Simulation summary

formula & symmetry & system & measured & theory & remark & result \\
\hline
Zr$_{5}$Ge$_{3}$ & P6$_{3}$/mcm & - & - & MS1 & - & electronic density of states near the Fermi level (within about 0.4 eV) 0.497 states/eV per atom \\
SnNbS$_{2}$Se$_{2}$ & C2/m & - & - & LDA & - & electronic density of states near the Fermi level (within about 0.2 eV) 0.419 states/eV per atom \\
Pt$_{3}$V & P6$_{3}$/mmc & spins ferromagnetic & Pt3V (I4/mmm): formation enthalpy = -110 kJ/mol (direct synthesis calorimetry at 1473 K) & LDA & doubtful: it includes the strain energy of another functional's geometry & enthalpy of formation -0.44 eV per atom \\
Zn$_{3}$Sn$_{3}$Se$_{5}$Te & P3m1 & - & - & PBEsol & - & enthalpy of formation -0.34 eV per atom \\
RuCrSb2 & Pmc21 & - & - & r2SCAN & - & electronic density of states near the Fermi level (within about 0.2 eV) 0.286 states/eV per atom; spin polarization near E$_{F}$ -22.43 %; maximum local spin moment 3.362 μ_B \\
SbSe$_{2}$ & C2/m & - & - & evGW0@PBEsol & - & computed bandgap energy 1.10 eV \\
CrMnPt4Al2 & P4mm & - & - & HSE06 & doubtful: it includes the strain energy of another functional's geometry & enthalpy of formation -0.92 eV per atom \\
Lu2SiSe & R-3m & - & - & PBEsol & - & lowest zone-center optical phonon frequency (negative if imaginary) 98.24 cm-1 \\
GaInLi$_{2}$S$_{4}$ & I$\bar{4}$2m & - & - & PET-MAD-S 1.6+D3(BJ) (machine-learned potential) & - & enthalpy of formation -1.24 eV per atom \\
Al$_{2}$Mo$_{5}$C$_{3}$ & R$\bar{3}$m & - & - & PBEsol & - & average volume per atom 12.6 A^3/atom \\
SnGa$_{3}$Co$_{4}$ & P4/mmm & - & - & r2SCAN & - & lattice constant a 2.859 Å; unit-cell parameter c 12.10 Å; density 9.462 g/cc; mean nearest-neighbour (NN) spacing 2.496 Å; minimum first-shell coordination distance d$_{min}$ of Sn 2.691 Å; longest center-to-vertex distance in the Sn coordination polyhedron 3.194 Å \\
Cu$_{7}$Ru$_{3}$ & Cm & - & - & PBEsol & - & average of the 12 shortest interatomic distances from the Ru site 2.595 Å \\
MoZnF$_{6}$ & R$\bar{3}$ & - & - & r2SCAN & - & maximum local spin moment 1.720 μ_B \\
Mo3VS8 & Pmm2 & - & - & LDA & - & average volume per atom 16.6 A^3/atom \\
CaBAsO$_{5}$ & P3$_{1}$21 & on the lattice of CaBPO5 & - & r2SCAN & - & conduction-band effective mass 0.58 m0 \\
BaSr3SeTe3 & Amm2 & +1% biaxial strain in the (010) plane & - & PBEsol & doubtful & conduction-band effective mass 0.36 m0 \\